Simulation summary

Cr2Mo2Te5 (space group No. 2) by r²SCAN+rVV10 (remark: the magnetic order is undecided) → largest atomic magnetic moment 3.53 μB, saturation magnetization 0.35 T, modulus of the electron spin polarization P(EF) 32 %, energy by which FM order is favored over the best competing order 0.0 meV per magnetic atom
CoCuGa2(111) slab (space group No. 225) by r²SCAN → workfunction 4.45 eV
SrNi3B3 (space group No. 2) by r²SCAN → magnetization M 0.00 μB per atom
In2SbSe5 (space group C2/m) by r²SCAN → magnetization M 0.00 μB per atom
NiCo2SnO6 (space group No. 12) by r²SCAN+U+rVV10 (remark: the magnetic order is undecided) → magnetization M 0.20 μB per atom
Ba2CuO3(001) slab (space group No. 71) by r²SCAN → E_surf 0.46 J m-2
Mg3SiPN5 (space group No. 33) by r²SCAN+rVV10 → formation energy per atom -1.27 eV atom⁻¹
SnGe2Sb (space group No. 11) by r²SCAN+rVV10 → formation energy per atom 0.03 eV atom⁻¹
Cu4MgO5 (space group No. 15) by r²SCANh → formation energy per atom -1.18 eV atom⁻¹
V2CuSn (space group No. 12) by r²SCAN → formation energy per atom -0.07 eV atom⁻¹
ZnAuF3 (space group Pmmm) by r²SCAN → mass per unit volume 6.56 g/cm3, E_compound − E_competing phases 146 meV atom⁻¹, atomization energy per atom 3.24 eV atom⁻¹
TlAgHg2Si2O2F12 (space group P1) by r²SCAN → formation energy per atom -2.33 eV atom⁻¹
Ca2SnS4 (space group No. 10) by r²SCAN+rVV10 → formation energy per atom -1.49 eV atom⁻¹
Li2NiMn(PO4)2 (space group No. 11) by r²SCAN+U → modulus of rigidity 55 GPa, E 140 GPa
CrSn2O6 (space group P-421m) by r²SCAN+U+rVV10 (remark: the magnetic order is undecided) → largest atomic magnetic moment 1.99 μB
Co2PdS4 (space group No. 74) by GGA-PBEsol → formation energy per atom -0.47 eV atom⁻¹
LiCrS2 (space group No. 186) by r²SCAN → mass per unit volume 3.24 g/cm3, E_compound − E_competing phases 5 meV atom⁻¹, atomization energy per atom 4.04 eV atom⁻¹ [lab value: LiCrS2 (ordered NiAs type, P-3m1): density = 3.26 g/cm³ (X-ray density, X-ray diffraction)]
NiAs-type MgTe by r²SCAN → theoretical min. direct gap 2.72 eV [lab value: MgTe (F-43m): band gap = 3.6 eV]
Lu2NiO5 (space group No. 63) by r²SCAN+U → theoretical min. direct gap 1.45 eV
BaCoPtO4 (space group Cm) by r²SCAN+U → formation energy per atom -1.61 eV atom⁻¹
MgHfZn2 (space group No. 160) by r²SCAN → mass per unit volume 7.91 g/cm3, E_compound − E_competing phases 56 meV atom⁻¹, atomization energy per atom 2.91 eV atom⁻¹, DOS at EF 0.40 per eV per atom
Mn2O3 (space group No. 148) by r²SCAN+U → bulk modulus B 177 GPa [lab value: Mn2O3 (Ia-3): bulk modulus = 169.1 GPa (powder, synchrotron X-ray diffraction in a diamond anvil cell)]
NaFe4Sb12 (space group No. 10) by r²SCAN → largest atomic magnetic moment 2.50 μB, saturation magnetization 0.00 T, modulus of the electron spin polarization P(EF) 0.00 %, energy by which FM order is favored over the best competing order -59 meV per magnetic atom [lab value: NaFe4Sb12 (Im-3): ordered moment = 0.25 μB (for Fe)]
Al3CO2 (space group P1) by r²SCAN+rVV10 → mass per unit volume 3.36 g/cm3, E_compound − E_competing phases 112 meV atom⁻¹, DOS at EF 0.07 per eV per atom